DFT results

InGaAlN3 in P3m1 was studied in SevenNet-l3i5 (machine-learned potential) (remark: without LO-TO splitting), where its highest Γ-point phonon frequency equals 708 cm-1.
H-phase AlTi2C was studied in PBEsol, where its E_form equals -0.76 eV per atom.
A sheet of Sb2SeTe2 (+0.8% biaxial strain in its plane) was studied in PBEsol (remark: doubtful), where its EA equals 4.27 eV.
MgPbSSe in #160 was studied in GW (G₀W₀@PBE), where its theoretical band gap equals 2.39 eV.
As measured, unstrained SiO2 (phase not stated) has a band gap of 9.0 eV (300 K). β-tridymite SiO2 in P63/mmc (-2.4% biaxial strain in the (0001) plane) was studied in AM05, where its theoretical band gap equals 6.25 eV.
A nanosheet of MoSSe (both in-plane lattice constants changed by +2%) was studied in r2SCAN (remark: doubtful), where its E_vac − E_VBM equals 5.34 eV.
Within PBEsol, W2MoSi6 in C2/m (-0.5% biaxial strain in the (010) plane) (remark: without LO-TO splitting) is found to have a highest Γ-point phonon frequency of 453 cm-1.
Within MACE-MPA-0 (machine-learned potential), Ga2AlP3 in #156 is found to have a K0 of 85 GPa.
Within optB88-vdW, W3Ta2Ti in #10 (under biaxial strain of +2.4% in the (100) plane, other dimensions fixed) is found to have a density of electronic states g(E) within roughly 0.2 eV on either side of the Fermi level of 1.070 states/eV per atom, an E_strain of 30.13 meV atom⁻¹ and an average in-plane stress (tensile positive) of 11.21 GPa.
Within revPBE, Sn2TeSe in P4/mmm (on the lattice of Pb2TeSe) is found to have a theoretical band gap of 0.00 eV.
As measured, Cs2PtI6 (Fm-3m) has a band gap of 1.3 eV (powder, experimental gap). vacancy-ordered double perovskite cesium platinum iodide was studied in PBEsol, where its theoretical band gap equals 0.36 eV.
Sn2Ge5C in R3m was studied in LDA, where its elastic constant C33 equals 174.8 GPa, its elastic constant C44 equals 45.12 GPa, its polycrystalline Poisson's ratio ν (Hill average) equals 0.230, its Vickers hardness (empirical model) equals 7.527 GPa, its longitudinal wave velocity of the polycrystalline aggregate equals 4.890 km s⁻¹ and its vt (polycrystal) equals 2.895 km s⁻¹.
ScTiLa2O6 in #148 was studied in PBE (remark: doubtful), where its density of electronic states g(E) within roughly 0.2 eV on either side of the Fermi level equals 0.223 states/eV per atom and its spin polarization P close to the Fermi level equals 92.12 %.
Within PBE, ordered NiGe0.5Si0.5 in #26 (-0.5% isotropic strain within the (010) plane) is found to have a density of electronic states g(E) within roughly 0.2 eV on either side of the Fermi level of 0.279 states/eV per atom, an E_strain of 0.597 meV atom⁻¹ and an average in-plane stress (tensile positive) of -1.337 GPa.
Within r2SCAN, tin selenide (SnSe) in #194 (remark: without LO-TO splitting) is found to have a highest Γ-point phonon frequency of 151 cm-1.
Within r2SCAN, hcp Ag in P63/mmc is found to have a lowest ω_opt(Γ) (< 0 if imaginary) of 68.94 cm-1.
Within PBE, PdNiGeSi in Pmc21 (-1% biaxial strain in the (001) plane) is found to have a unit-cell parameter a of 3.414 Å, a cell parameter along the b axis of 6.004 Å, a c-axis lattice parameter of 5.578 Å, a density of 7.723 g/cm3, a ⟨dNN⟩ of 2.370 Å and a min. Ni–1NN distance of 2.351 Å.
NaLiTaNbO6 in R3 (+1% uniaxial strain along [1-100], other dimensions held) was studied in RPBE, where its effective mass of electrons equals 1.20 m0.
AlBN2 in P-6m2 (at 4.5 GPa) was studied in PBE+D3, where its V/N equals 11.1 Å3/atom.
ordered In0.5Al0.5P in #216 was studied in SevenNet-l3i5 (machine-learned potential), where its E_form equals -0.42 eV per atom.
TlAuS2 in #156 was studied in LDA, where its density of electronic states g(E) within roughly 0.2 eV on either side of the Fermi level equals 0.372 states/eV per atom and its mean Fermi speed equals 2.987 10⁵ m/s.
CrTiMo2N4 in #10 was studied in PBE, where its density of electronic states g(E) within roughly 0.4 eV on either side of the Fermi level equals 0.531 states/eV per atom and its largest local magnetic moment (spin contribution) equals 2.198 μB.
Within PBE0@PBE, Li2SiO3 in Cmc21 is found to have a theoretical band gap of 7.96 eV.
Within r2SCAN, LaAgKCsCl6 in #216 (remark: doubtful) is found to have an effective mass of electrons of 1.04 m0.